Simulation summary

ScB2N3 in Cm, monoclinic by PBE+D3(BJ) → mean distance from the Sc site to its 3 nearest neighbours 2.105 Å
CdCl2-type nickelous chloride, (0001) plane strained biaxially by +2%, remaining dimensions unchanged by rev-vdW-DF2 → largest spin moment on one atom 1.430 μB, energy relative to the unstrained cell 4.909 meV/atom, mean in-plane stress, positive in tension 2.359 GPa; vs expt.: unstrained NiCl2 (R-3m): ordered moment 2.11 μB (for Ni)
dolomite-type SrB2SnO6 in R-3, rhombohedral by r²SCAN → lattice constant a 4.961 Å, lattice constant c 16.84 Å, density 4.495 g/cm³, mean distance to the nearest neighbour 1.562 Å; vs expt.: a = 4.941, c = 16.768 Å (diffraction)
TaWS4, two-dimensional crystal, uniaxial strain of +2.25% in the sheet plane, transverse to the shortest primitive vector by GGA-PBEsol → work function 5.89 eV
HfTiN2 in P4/mmm, tetragonal by PET-OMat-S (machine-learned potential) → energy of formation -1.77 eV/atom
In2SbAlN4 in I-4 by SevenNet-l3i5 (machine-learned potential) (remark: doubtful: the cell is unstable against strain in DFT) → elastic constant C44 21.16 GPa
TaWMo6 in Pm, monoclinic, -0.5% (001) biaxial strain by GGA-PBEsol → volume 15.6 Å³/atom
anti-Ruddlesden–Popper Ca4Bi2O, [001] axis strained uniaxially by +1.5% by PBE0@PBE → theoretical smallest direct gap 2.599 eV
SmCo2Ge2 in I4/mmm, tetragonal, -1.6% (001) biaxial strain by MACE-MPA-0 (machine-learned potential) → energy relative to the unstrained cell 4.269 meV/atom, mean in-plane stress, positive in tension -2.609 GPa
GaSc5N6 in P-6m2 by PET-MAD-S 1.6 (machine-learned potential) → bulk modulus 159 GPa
NbMnP in Pnma, orthorhombic, [010] axis strained uniaxially by -1% by GGA-PBE → longest distance from Mn to its first shell of neighbours 2.933 Å, mean transverse strain 0.488 %
NbWMo2S8 in Pmm2, orthorhombic by GFN1-xTB (tight binding) → density of states within about 0.4 eV of the Fermi level 0.364 states/eV per atom, shear modulus (Hill average) 24.75 GPa, Young's modulus (Hill average) 64.54 GPa, Poisson's ratio (Hill average) 0.304